DFT results

1. orthorhombic NiCo<sub>2</sub>Zr<sub>2</sub> (space group Immm): vdW-DF3-opt2 cell volume per atom 14.8 A^3/atom
2. tetragonal Al<sub>2</sub>GaTa (space group I4/mmm): HSE06 cell volume per atom 15.7 A^3/atom
3. Co2GaGe (space group Fm-3m), +3% biaxial strain in the (001) plane: WC magnetic moment 0.30 μ_B/atom
4. cubic AlCu<sub>2</sub>Pd (space group F-43m): r2SCAN D(E) averaged from about 0.2 eV below to about 0.2 eV above E<sub>F</sub> 0.307 states/eV per atom, ⟨v<sub>F</sub>⟩ 11.04 10⁵ m/s, direction-averaged ω<sub>p</sub> 8.791 eV, mean ρ<sub>0</sub> × λ over crystal directions 7.103 10⁻¹⁶ Ω m²
5. rhombohedral FeGeF<sub>6</sub> (space group R-3): r2SCAN+rVV10 magnetic moment 0.50 μ_B/atom
6. orthorhombic Ga<sub>2</sub>Au<sub>2</sub>ZrBa (space group Amm2): HSE06 cell volume per atom 23.2 A^3/atom
7. orthorhombic AuK<sub>2</sub>Br<sub>2</sub>Cl<sub>2</sub> (space group Cmmm): MS-PBEl enthalpy of mixing ΔH<sub>mix</sub> from the P4/mmm end members K<sub>2</sub>AuBr<sub>4</sub> and K<sub>2</sub>AuCl<sub>4</sub> 1.084 meV atom⁻¹
8. hexagonal ZnCdO<sub>2</sub> (space group P6<sub>3</sub>/mmc): r2SCANh calculated minimum direct energy gap 1.663 eV
9. tetragonal ZnRhIrTa (space group I-4m2): PBEsol D(E) averaged from about 0.2 eV below to about 0.2 eV above E<sub>F</sub> 0.295 states/eV per atom, ⟨v<sub>F</sub>⟩ 7.093 10⁵ m/s, VRH shear modulus G 99.01 GPa, E<sub>Hill</sub> 263.5 GPa, elastic constant C<sub>11</sub> 331.7 GPa, elastic constant C<sub>12</sub> 204.0 GPa
10. scheelite-type VYO<sub>4</sub>: r2SCAN softest optical mode frequency at q = 0 (negative if unstable) 151.9 cm^-1, mean κ<sub>lat</sub> (T = 300 K) 7.355 W m-1 K-1, phonon thermal conductivity perpendicular to the c-axis at room temperature 7.889 W m-1 K-1, lattice thermal conductivity κ<sub>L</sub> along c at room temperature 6.289 W m-1 K-1, direction-averaged lattice contribution to the thermal conductivity at room temperature with every element isotopically pure 7.359 W m-1 K-1 [observed: VYO4 (I41/amd): thermal conductivity = 8.9 W/(m K) (in the basal plane, 295 K, quasi-one-dimensional flash method), thermal conductivity = 9.5 W/(m K) (single crystal, along c, undoped, approximate literature average)]
11. CaSiPAs (space group I212121): r2SCANh calculated minimum direct energy gap 2.265 eV
12. rhombohedral AlAgS<sub>2</sub> (space group R3m): DD-RSH-CAM calculated minimum direct energy gap 2.933 eV [observed: AlAgS2 (chalcopyrite, I-42d): band gap = 3.13 eV]
13. tetragonal Au<sub>4</sub>Pt<sub>2</sub>Ba (space group I4/mmm): mBEEF D(E) averaged from about 0.2 eV below to about 0.2 eV above E<sub>F</sub> 0.412 states/eV per atom
14. ZrTiC2 (space group Pmmn): PET-OMAD-S (machine-learned potential) (remark: without LO-TO splitting) highest Γ-point phonon frequency 680 cm^-1
15. tetragonal NaCs<sub>2</sub>AsBrCl<sub>5</sub> (space group I4mm): HSE06 E<sub>form</sub> -1.52 eV per atom
16. orthorhombic Zn<sub>3</sub>CaO<sub>4</sub> (space group Amm2): PBEsol bulk modulus B 111 GPa
17. orthorhombic Pt<sub>6</sub>TaMg (space group Cmmm): EAM (force field) cell volume per atom 15.8 A^3/atom
18. trigonal AlIn<sub>5</sub>P<sub>4</sub>Sb<sub>2</sub> (space group P3m1), ε_[1-100] = -1.5%, uniaxial: r2SCAN+D3(BJ)-ATM+SOC calculated band gap 0.00 eV
19. trigonal Sb<sub>4</sub>Se<sub>4</sub>BrCl<sub>3</sub> (space group P3m1), ε_[1-100] = -1.2%, uniaxial: evGW@r2SCAN calculated band gap 1.62 eV
20. orthorhombic CaCs<sub>2</sub>I<sub>3</sub>Cl (space group Immm): r2SCAN+D3(BJ) (remark: doubtful) directionally averaged hole effective mass (harmonic mean) 1.541 m_0
21. cubic V<sub>3</sub>Ta (space group Fm-3m): r2SCAN cell volume per atom 14.5 A^3/atom
22. Ba2Al2O5 (space group C2/m): PBEsol VRH shear modulus G 61.22 GPa, E<sub>Hill</sub> 155.4 GPa, ν<sub>H</sub> 0.269, v<sub>L</sub> (polycrystal) 5.977 km/s, transverse acoustic velocity v<sub>T</sub> in polycrystalline form 3.361 km/s
23. AuAlSeS (space group P-1): PET-OMat-S (machine-learned potential) VRH shear modulus G 30.50 GPa, E<sub>Hill</sub> 79.02 GPa, maximum zone-centre phonon frequency ω<sub>max</sub> of the modelled cell 400.3 cm^-1, enthalpy of mixing ΔH<sub>mix</sub> from the C2/c end members AuAlS<sub>2</sub> and AuAlSe<sub>2</sub> 14.87 meV atom⁻¹, ν<sub>H</sub> 0.296, v<sub>L</sub> (polycrystal) 3.986 km/s
24. hexagonal AgZrMg (space group P6<sub>3</sub>/mmc): PBEsol softest optical mode frequency at q = 0 (negative if unstable) 68.86 cm^-1, basal-plane resistivity due to electron-phonon scattering at room temperature 98.95 micro-ohm cm, phonon resistivity ρ<sub>ph</sub> parallel to c at room temperature 17.07 micro-ohm cm, electron-phonon interaction constant lambda 0.485, electronic MFP λ<sub>e</sub> (T = 300 K) 4.175 nm